First-principles data

monoclinic RhPt₃O₈ (P2/m, #10) by MACE-MPA-0 (machine-learned potential) → G_H 77.05 GPa, polycrystalline Young's modulus (Hill) 201.2 GPa
InTe (C2/m) by SevenNet-0+D3(BJ) (machine-learned potential) (remark: doubtful: it relaxed to a cell whose proportions differ from the given one's by over 8%) → lowest zone-centre optic mode frequency (negative when imaginary) 23.56 cm⁻¹
tausonite (strontium titanium trioxide), uniaxial strain ε = +1.2% along [111] by PBEsol → strain energy per atom 1.394 meV atom⁻¹, σ_uniaxial (tensile > 0) 3.332 GPa
cubic TiTaMo₂ (Fm3̄m, #225) by PBE → lowest zone-centre optic mode frequency (negative when imaginary) 181.2 cm⁻¹
TlSe-type TlInTe2 (I4/mcm) by LDA → a-axis lattice constant 8.279 Å, c-axis lattice parameter 7.037 Å, density ρ 7.910 g/cm^3, average nearest-neighbour interatomic distance 2.978 Å, shortest Te–neighbor distance in the first coordination shell 2.805 Å, longest center-to-vertex distance in the Te coordination polyhedron 2.805 Å [experimental value: a = 8.478, c = 7.186 Å (diffraction)]
orthorhombic TlGaSeTe (Fmmm, #69), uniaxial strain ε = -0.8% along [100] by PET-OMAD-S (machine-learned potential) → strain energy per atom 0.349 meV atom⁻¹, σ_uniaxial (tensile > 0) -0.496 GPa
rhombohedral magnesium monoxide (R3̄m, #166), (0001) plane strained biaxially by +1.5%, remaining dimensions unchanged by PBEsol → strain energy per atom 4.934 meV atom⁻¹, ⟨σ_∥⟩ (tension positive) 5.828 GPa
trigonal CuZnO₂ (P3m1, #156), +3.38% shear, axes [11̄00] and [0001] by SevenNet-0 (machine-learned potential) → strain energy per atom 0.937 meV atom⁻¹, shear stress 0.747 GPa
In2GeSiO7 (Cm), +1.6% biaxial strain in the (001) plane by PBEsol → strain energy per atom 2.882 meV atom⁻¹, ⟨σ_∥⟩ (tension positive) 2.542 GPa
tetragonal Co₆Cd₂CN (P4/mmm, #123) by PW91 → density of states within about 0.2 eV of the Fermi energy 1.026 states/eV per atom, spin polarization P close to the Fermi level -41.73 %, highest spin magnetic moment among all atomic sites 1.111 μ_B
rhombohedral hafnium nitride bromide (R3̄m, #166), keeping the HfNCl lattice by LDA → electron effective mass 0.92 m0
monoclinic In₄SbAlAs₅P (Cm, #8) by PET-OMat-S (machine-learned potential) → formation energy per atom -0.14 eV per atom
orthorhombic BaSnHf₂O₆ (Pmm2, #25) by HSE06@PBE → theoretical lowest direct band-gap energy E_dir 4.226 eV
orthorhombic hafnium(IV) silicate (Cmmm, #65) by PBE → density ρ 7.232 g/cm^3, average nearest-neighbour interatomic distance 1.862 Å, a-axis lattice constant 6.371 Å, b lattice parameter 6.563 Å, c-axis lattice parameter 2.971 Å, average of the 6 shortest interatomic distances from the Si site 1.855 Å [experimental value: HfSiO4 (tetragonal, I41/amd): density = 7 g/cm³ (298 K)]
monoclinic NaScZn₄N₄ (P2/m, #10) by PBEsol (remark: without LO-TO splitting) → ω_max(Γ) 585 cm⁻¹
tetragonal GeZrO₄ (P4/mmm, #123) by PBEsol (remark: without LO-TO splitting) → ω_max(Γ) 671 cm⁻¹ [experimental value: GeZrO4 (I41/a): highest zone-centre phonon = 802 cm⁻¹ (powder, Raman spectroscopy)]
HfMo2TiO8 (P2/m), +1% uniaxial strain along [001] by HSE06 → theoretical band-gap energy 0.00 eV
rutile GeO2 (P42/mnm) by HSE06@PBE → theoretical lowest direct band-gap energy E_dir 2.965 eV [experimental value: band gap = 4.6 eV (rutile, single crystal, spectroscopic ellipsometry)]
hexagonal ordered Sn₀.₅Ge₀.₅ (P6₃mc, #186) by GFN1-xTB (tight binding) (remark: without LO-TO splitting) → ω_max(Γ) 237 cm⁻¹
tetragonal HfNbC₂ (P4/mmm, #123) by r2SCAN → density of states within about 0.2 eV of the Fermi energy 0.281 states/eV per atom, mean magnitude of the group velocity on the Fermi surface 7.554 10⁵ m/s
orthorhombic CsRbFeO₂ (P2₁2₁2₁, #19) by PBE+U → atomic volume 27.6 Å³ per atom
monoclinic Sr₃CdFe₂O₆ (C2/m, #12), (100) plane strained biaxially by +1.6%, remaining dimensions unchanged by PET-OMat-S (machine-learned potential) → strain energy per atom 5.874 meV atom⁻¹, ⟨σ_∥⟩ (tension positive) 3.868 GPa
orthorhombic MnFe₂Ru₂Ni₇ (Pmmm, #47) by LDA → density of states within about 0.4 eV of the Fermi energy 1.300 states/eV per atom, spin polarization P close to the Fermi level -1.05 %, highest spin magnetic moment among all atomic sites 2.647 μ_B
orthorhombic Ga₂Al₃P₄As (Imm2, #44) by PBEsol → atomic volume 20.8 Å³ per atom